DFT results

VBiAl2O6 (space group R3) was studied in PBE, where its density of states within about 0.2 eV of the Fermi level equals 0.542 states/eV per atom, its spin polarisation near the Fermi level equals 100 % and its largest spin moment on one atom equals 1.812 μB.
Experiment gives unstrained In2PO5 (P-1) a volume of 12.28 Å³/atom (diffraction). Within MACE-MPA-0+D3(BJ) (machine-learned potential), In2PO5 (space group P-1) ((001) plane strained biaxially by -0.5%) is found to have a volume of 12.7 Å³ per atom.
Within PBEsol, Ta2O4S (space group C2/m) is found to have a volume of 20.8 Å³ per atom.
Within r2SCAN, Cu2AgIn (space group F-43m) (on the lattice of Li2AgIn) is found to have a lowest optical phonon at the zone centre (negative if imaginary) of 33.39 cm⁻¹.
Within PBE, LaPTe3 (space group P21/m) is found to have a mean distance from the P site to its 3 nearest neighbours of 2.534 Å.
In the lab, Cd2Nb2O7 (Fd-3m) shows a volume of 12.67 Å³/atom (diffraction). Cd2Nb2O7 (space group Fd-3m) was studied in PET-OMat-S+D3(BJ) (machine-learned potential), where its volume equals 13.1 Å³ per atom.
Within PET-OMat-S+D3(BJ) (machine-learned potential), TiSn2S3Se3 (space group P3m1) is found to have a volume of 22.7 Å³ per atom.
Within PET-OMat-S (machine-learned potential), Hf2Zr4Ni3Pt3Ge6 (space group P-4m2) (shear strain of +2.25% between the [100] and [001] directions) is found to have an energy relative to the unstrained cell of 2.092 meV/atom and a shear stress of 1.630 GPa.
Within PBE, CdHgS2 (space group R3m) is found to have a volume of 26.7 Å³ per atom.
Ru3Co2Al5 (space group P2/m) (+0.5% uniaxial strain along [100]) was studied in PBE, where its lattice constant a equals 6.613 Å, its lattice constant b equals 2.959 Å, its lattice constant c equals 6.580 Å, its density equals 7.171 g/cm³, its mean distance to the nearest neighbour equals 2.528 Å and its shortest distance from Al to its first shell of neighbours equals 2.507 Å.
As measured, MnPt3 (Cu3Au type, Pm-3m) at ambient pressure has a saturation moment per atom of 1.03 μB (77 K). Within PBE, L12 MnPt3 (space group Pm-3m) (pressurized to 3 GPa) is found to have a magnetic moment of 1.05 μB per atom.
Within PBE, TiVW (space group Imma) is found to have a density of states within about 0.2 eV of the Fermi level of 1.367 states/eV per atom.